Calculations on calcium germanide (CaGe<sub>2</sub>) (I4/mmm, #139) with DFT (r2SCAN) yield a near-Fermi-level density of states (DOS, window half-width ≈ 0.2 eV) of 0.447 states/eV per atom and an average Fermi velocity of 5.898 10⁵ m/s.

With DFT-PBEsol, we obtain for sodium iodide (NaI) (Fm-3m, #225) (at 2 GPa) a directionally averaged hole effective mass (harmonic mean) of 0.661 m₀, a Hill-averaged shear modulus G<sub>H</sub> of 12.05 GPa, a Young's modulus E in the Hill approximation of 31.42 GPa, an elastic constant C<sub>11</sub> of 58.30 GPa and an elastic constant C<sub>12</sub> of 10.87 GPa. Experimentally, NaI (Fm-3m) at ambient pressure has a shear modulus of 8.4 GPa, a Young's modulus of 22 GPa, a C11 of 30.25 GPa and a C12 of 9.12 GPa (single crystal, 300 K).

With PET-OMAD-S (machine-learned potential), we obtain for LiGa3 (Pm-3m) a polycrystalline longitudinal sound velocity of 3.924 km s⁻¹, a S-wave velocity of the polycrystalline material of 1.708 km s⁻¹ and a Debye temperature from elastic wave velocities of 228.6 K.

Calculations on fluorite-type PtGa2 (Fm-3m) (-1% biaxial strain in the (110) plane) with DFT-PBEsol yield a bulk resistivity at room temperature of 11.1 μΩ·cm. In the lab, unstrained PtGa2 (Fm-3m) shows a resistivity of 19.05 μΩ cm (single crystal, 293 K, four-probe).

Calculations on Ge3Si (P3m1) (-1.5% biaxial strain in the (0001) plane) with PBEsol0 yield a computed smallest valence-to-conduction band gap at the same k-point of 1.433 eV.

With revPBE+D3(BJ), we obtain for cubic CdSe (F-43m, #216) an E<sub>form</sub> of -0.51 eV/atom. Experiment gives CdSe (α, P63mc) a formation enthalpy of -143.1 kJ/mol, or -0.7416 eV/atom (298.15 K, selected value from second and third law evaluations, vapour pressure and EMF).

With DFT-PBEsol, we obtain for barium strontium fluoride (BaSr<sub>3</sub>F<sub>8</sub>) (Pm-3m, #221) a mean atomic volume of 16.8 Å³ per atom.

Calculations on antifluorite Be<sub>2</sub>C (-1.6% biaxial strain in the (001) plane) with DFT-PBE yield a computed smallest valence-to-conduction band gap at the same k-point of 4.012 eV.

With DFT-PBEsol, we obtain for anti-CdCl2-type Cs<sub>2</sub>O (R-3m, #166) (at 1.5 GPa) an elastic constant C<sub>13</sub> of 15.49 GPa, an elastic constant C<sub>33</sub> of 25.98 GPa, an elastic constant C<sub>44</sub> of 7.13 GPa, a Poisson's ratio ν<sub>H</sub> in the Hill approximation of 0.332, a polycrystalline longitudinal sound velocity of 2.437 km s⁻¹ and a S-wave velocity of the polycrystalline material of 1.222 km s⁻¹.

Calculations on zinc blende CdS (F-43m, #216) (at 2 GPa) with rSCAN yield a computed bandgap energy of 1.57 eV. Experiment gives CdS (sphalerite, F-43m) at ambient pressure a band gap of 2.42 eV (298 K).

Calculations on NaNCO (R3m) (-1% biaxial strain in the (11-20) plane) with DFT (r2SCAN) yield a unit-cell edge length a of 3.543 angstrom, a c-axis lattice parameter of 14.92 angstrom, a volumetric mass density of 1.978 g/cc, a mean distance to the closest neighbouring atom of 1.500 angstrom, a shortest Na–neighbor distance in the first coordination shell of 2.406 angstrom and a longest Na–X distance (X = first-shell neighbor) of 2.441 angstrom. In experiments on unstrained NaNCO (F5_1 type, R3m), the density is 1.937 g/cm³. In experiments on unstrained NaNCO (R3m), a = 3.576, c = 15.1 Å.

Calculations on barium mercury oxide (BaHgO<sub>2</sub>) (R-3m, #166) (-1.5% biaxial strain in the (0001) plane) with GW (G₀W₀@PBE) yield a computed smallest valence-to-conduction band gap at the same k-point of 4.465 eV.